crystal	symmetry	theory	result	lab value
Na2MgSiO4	Pc	HSE06	theoretical smallest direct band-gap energy E_g,dir 5.77 eV	-
Sr8Bi5Cl	I-4	HSE06	theoretical smallest direct band-gap energy E_g,dir 0.90 eV	-
rhombohedral ZIS	-	HSE06	theoretical smallest direct band-gap energy E_g,dir 1.10 eV	band gap = 2.86 eV (single crystal, optical absorption at room temperature)
Ba3Fe2WO9	P63mc	r²SCAN+U	theoretical smallest direct band-gap energy E_g,dir 2.68 eV; theoretical band gap including spin-orbit coupling 2.66 eV	-
LiTlTe	P4/nmm	HSE06+D3	theoretical smallest direct band-gap energy E_g,dir 1.76 eV; ρ 7.16 g/cm^3; E_compound − E_competing phases 7 meV per atom	-
ZnWN2	P63/mmc	HSE06	theoretical smallest direct band-gap energy E_g,dir 2.39 eV; theoretical band gap including spin-orbit coupling 0.95 eV	-
AgZn2F5	Cmcm	HSE06	theoretical smallest direct band-gap energy E_g,dir 3.42 eV	-
CsAsOF4	P21/c	HSE06	theoretical smallest direct band-gap energy E_g,dir 6.47 eV; theoretical band gap including spin-orbit coupling 6.47 eV	-
Ga2Ge2O7	P21/c	HSE06	theoretical smallest direct band-gap energy E_g,dir 4.48 eV	-
ZnBe3Te4	I-42m	HSE06	theoretical smallest direct band-gap energy E_g,dir 2.76 eV	-
zinc pyroarsenate	C2/m	HSE06	theoretical smallest direct band-gap energy E_g,dir 4.61 eV; theoretical band gap including spin-orbit coupling 4.16 eV	-
Sc3Ga5O12	Ia-3d	HSE06	theoretical smallest direct band-gap energy E_g,dir 5.45 eV; theoretical band gap including spin-orbit coupling 5.45 eV; ρ 5.26 g/cm^3; E_compound − E_competing phases 58 meV per atom	-
Li8SiO6	P63cm	HSE06	theoretical smallest direct band-gap energy E_g,dir 6.50 eV	-
BeZnSn2As4	I-42m	HSE06	theoretical smallest direct band-gap energy E_g,dir 0.94 eV; ρ 5.35 g/cm^3; E_compound − E_competing phases 4 meV per atom	-
Li2PtO2	Immm	HSE06	theoretical smallest direct band-gap energy E_g,dir 3.80 eV; theoretical band gap including spin-orbit coupling 3.51 eV; ρ 7.69 g/cm^3; E_compound − E_competing phases -16 meV per atom	-
Ba5Bi2O2	P4/mmm	r²SCAN+rVV10	theoretical smallest direct band-gap energy E_g,dir 0.48 eV	-
ZrOTe	P4/nmm	HSE06	theoretical smallest direct band-gap energy E_g,dir 1.50 eV	-
silver aluminium telluride	I-42d	HSE06	theoretical smallest direct band-gap energy E_g,dir 2.06 eV	band gap = 2.27 eV (300 K, room-temperature measurement quoted from Tell et al.)
Mg2NbN3	P21/c	r²SCAN	theoretical smallest direct band-gap energy E_g,dir 1.62 eV	-
Föppl-structure lithium peroxide	-	r²SCANh	theoretical smallest direct band-gap energy E_g,dir 4.08 eV; ρ 2.41 g/cm^3; E_compound − E_competing phases -22 meV per atom	optical gap = 3.0 eV (powder, 295 K, UV/Vis diffuse reflectance), density = 2.31 g/cm³ (hexagonal, 298 K)
calcium pyrovanadate	P-1	HSE06	theoretical smallest direct band-gap energy E_g,dir 4.58 eV	band gap = 2.67 eV (powder, UV-visible absorption edge)
HfV2O6	Pbcn	r²SCANh	theoretical smallest direct band-gap energy E_g,dir 1.47 eV; ρ 6.86 g/cm^3; E_compound − E_competing phases 14 meV per atom	-
Sr2GeS4	Ama2	HSE06	theoretical smallest direct band-gap energy E_g,dir 3.77 eV	-
Hg2BeTe3	Cmc21	r²SCANh	theoretical smallest direct band-gap energy E_g,dir 1.26 eV; theoretical band gap including spin-orbit coupling 0.99 eV; ρ 7.29 g/cm^3; E_compound − E_competing phases 17 meV per atom	-